DFT results

Within vdW-DF-cx, ScAlN2 (P4/mmm) is found to have a cell volume per atom of 10.1 Å³ per atom.
Within rVV10, AuBiClP (R3m, No. 160) is found to have a cell volume per atom of 26.8 Å³ per atom.
Within SevenNet-l3i5 (machine-learned potential), CaO6ReScSr (F-43m, No. 216) (1 + 1 superlattice) is found to have a cell volume per atom of 13.1 Å³ per atom.
Within PBE, anatase TiO2 (I41/amd) is found to have a cell volume per atom of 11.7 Å³ per atom. Experiment gives it a volume of 11.36 Å³/atom (diffraction).
AlAsGaP (P-4m2, No. 115) (4 + 4 superlattice) was studied in LDA, where its cell volume per atom equals 21.2 Å³ per atom.
BaMoO6SrW (P4mm, No. 99) (1 + 1 superlattice) was studied in PBEsol, where its cell volume per atom equals 12.8 Å³ per atom.
Within PBEsol, Al3As2Ga3P4 (Cm, No. 8) (1 + 1 superlattice) is found to have a cell volume per atom of 21.1 Å³ per atom.
rutile VO2 (P42/mnm) was studied in SevenNet-0 (machine-learned potential), where its cell volume per atom equals 10.4 Å³ per atom. In experiments on it, the volume is 9.77 Å³/atom (diffraction).
SSeTe2Zn4 (P3m1, No. 156) (2 + 2 superlattice) was studied in PBE, where its cell volume per atom equals 25.5 Å³ per atom.
AsIn2P (P-4m2, No. 115) was studied in PBE, where its cell volume per atom equals 28.0 Å³ per atom.
LaScAl2O6 (lanthanum scandium aluminum oxide) (P4/mmm, No. 123) (2 + 2 superlattice) was studied in SevenNet-l3i5 (machine-learned potential), where its cell volume per atom equals 10.4 Å³ per atom.
HfZrSe2Te2 (Pm) was studied in PBE+D3(BJ), where its cell volume per atom equals 26.5 Å³ per atom.
rock-salt lithium bromide (Fm-3m, No. 225) was studied in PET-MAD-S 1.6 (machine-learned potential), where its cell volume per atom equals 20.5 Å³ per atom. In experiments on it, the volume is 20.81 Å³/atom (diffraction).
C2Hf3N2Zr3 (R3, No. 146) (1 + 1 superlattice) was studied in PBEsol, where its cell volume per atom equals 14.3 Å³ per atom.
Within PBE, In2NaLiO2 (indium sodium lithium oxide) (P4/mmm, No. 123) (2 + 2 superlattice) is found to have a cell volume per atom of 15.8 Å³ per atom.
the Au-Ni-Pd-In compound AuNiPdIn (P3m1, No. 156) was studied in PBEsol, where its cell volume per atom equals 15.8 Å³ per atom.
Within PET-OMAD-S (machine-learned potential), Nb2PS2Sb (Cm, No. 8) is found to have a cell volume per atom of 18.6 Å³ per atom.
Al2AsP (P-4m2, No. 115) was studied in GFN1-xTB (tight binding), where its cell volume per atom equals 21.4 Å³ per atom.
hcp Hf (P63/mmc) was studied in PET-MAD-S 1.6 (machine-learned potential), where its cell volume per atom equals 22.5 Å³ per atom. As measured, it has a volume of 22.35 Å³/atom (diffraction).
Within PET-MAD-S 1.6 (machine-learned potential), BaSrZn2N2F2 (P4mm) (1 + 1 superlattice) is found to have a cell volume per atom of 15.2 Å³ per atom.
Within MACE-MPA-0 (machine-learned potential), Cd4SSe2Te (P3m1, No. 156) (2 + 2 superlattice) is found to have a cell volume per atom of 30.8 Å³ per atom.
Sr2ZrSnO6 (strontium zirconium tin oxide) (P4/mmm, No. 123) was studied in MACE-MPA-0 (machine-learned potential), where its cell volume per atom equals 14.3 Å³ per atom.
Within revTPSS, BrIP2Ti4 (P-6m2, No. 187) (2 + 2 superlattice) is found to have a cell volume per atom of 17.4 Å³ per atom.
BN2Sc (P3m1, No. 156) was studied in PET-OMAD-S (machine-learned potential), where its cell volume per atom equals 10.0 Å³ per atom.
In2Ga4AsPSb4 (P3m1) (1 + 1 superlattice) was studied in PBE+D3, where its cell volume per atom equals 29.1 Å³ per atom.
Within rigid-ion Morse (force field), strontium titanium trioxide (P4mm, No. 99) (remark: doubtful) is found to have a cell volume per atom of 12.1 Å³ per atom. When SrTiO3 (Pm-3m) is measured, the volume is 11.91 Å³/atom (diffraction).
CNTaW (P3m1, No. 156) was studied in PET-OMat-S (machine-learned potential), where its cell volume per atom equals 10.9 Å³ per atom.
Ti2CuRuNi2Al2 (P4mm) (2 + 2 superlattice) was studied in PBE, where its cell volume per atom equals 13.6 Å³ per atom.
TiMo2RuN2 (titanium molybdenum ruthenium nitride) (Imm2, No. 44) was studied in r2SCAN, where its cell volume per atom equals 11.8 Å³ per atom.
CN2NbTaV (Amm2, No. 38) (1 + 1 superlattice) was studied in r2SCAN, where its cell volume per atom equals 10.9 Å³ per atom.
Within PBE, B3 aluminum monophosphide is found to have a cell volume per atom of 20.9 Å³ per atom.
GePd2Si (P21/c, No. 14) (2 + 2 superlattice) was studied in PBE, where its cell volume per atom equals 15.8 Å³ per atom.